Computed values

tetragonal perovskite strontium hafnate by MACE-MPA-0 (machine-learned potential) => volume 13.9 Å³ per atom
Ag1 Au3 (Pm3̄m, no. 221) by PBEsol => volume 16.8 Å³ per atom
In (Fm-3m) by PBEsol => volume 25.7 Å³ per atom; vs observed: In (I4/mmm): volume = 26.14 Å³/atom (diffraction)
C1 Hf4 N3 (Pm3̄m, no. 221) by PBE => volume 12.0 Å³ per atom